{"compound": "CoReN2", "space_group": "P-6m2", "method": "r2SCAN meta-GGA", "calculated density [g cm⁻³]": 10.57, "energy relative to competing phases [meV atom⁻¹]": 9, "E_coh [eV atom⁻¹]": 5.49, "density of states at the Fermi level [per eV per atom]": 0.31}
{"compound": "Mo3S3Br", "space_group": "R-3", "method": "r2SCAN meta-GGA", "V/N [Å^3/atom]": 19.9, "measured": "volume = 19.46 Å³/atom (diffraction)"}